At the r²SCAN+rVV10 level, InHg4AsSe4 (R3m) shows a magnetic moment of 0.00 μB/atom. At the DFT (r2SCAN) level, Sn2CaO4 (Imma) shows a volume of 15.4 Å³/atom. According to r²SCAN+U, ZrSc2CoO6 (I4/mmm) has a computed least direct gap of 2.25 eV. At the r²SCAN+rVV10 level, FeMnSe2I (I4_1/amd) shows a largest atomic moment of 4.19 μB, a magnetisation of 0.47 T, a size of the spin polarisation at Fermi level of 15 % and a lead of parallel spins over the best other order of -223 meV per magnetic atom. According to r²SCAN+rVV10, Mg2Cu8Ag10O15 (I4_1/a) has a volume of 13.2 Å³/atom. At the r²SCAN+rVV10 level, TiMnAuP (Cm) shows a density of 9.68 g/cm³, an energy above competing phases of 74 meV/atom, a cohesive energy of 4.71 eV/atom and a states at Fermi level of 0.31 per eV per atom. According to DFT (r2SCAN), Bi2O3 (bismuth(III) oxide) (R3m) has a volume of 25.0 Å³/atom. In experiments on Bi2O3 (P-421c), the volume is 16.91 Å³/atom (diffraction). At the r²SCAN+U level, Cu2Y2O5 (Pnma) shows a largest atomic moment of 0.62 μB, a magnetisation of 0.00 T and a lead of parallel spins over the best other order of -42 meV per magnetic atom. According to a learned potential, on a structure that the potential relaxed and DFT didn't, InPd9Ni2Se2 (P4/mmm) has a volume by a learned potential, on a structure that it relaxed and DFT didn't of 15.31 Å³ per atom, a formation energy by a learned potential, on a structure that it relaxed and DFT didn't of -0.255 eV per atom and an energy above rivals by a learned potential, on a structure that it relaxed and DFT didn't of 47 meV per atom. At the DFT (r2SCAN) level, TaHf2C (P2_1/m) shows a volume of 16.7 Å³/atom. At the r²SCAN+U+rVV10 level, CuCrF8 (Cmcm) shows a formation energy of -2.00 eV/atom. According to DFT (r2SCAN), NbIn5Al (P-62m) has a computed band gap of 0.00 eV.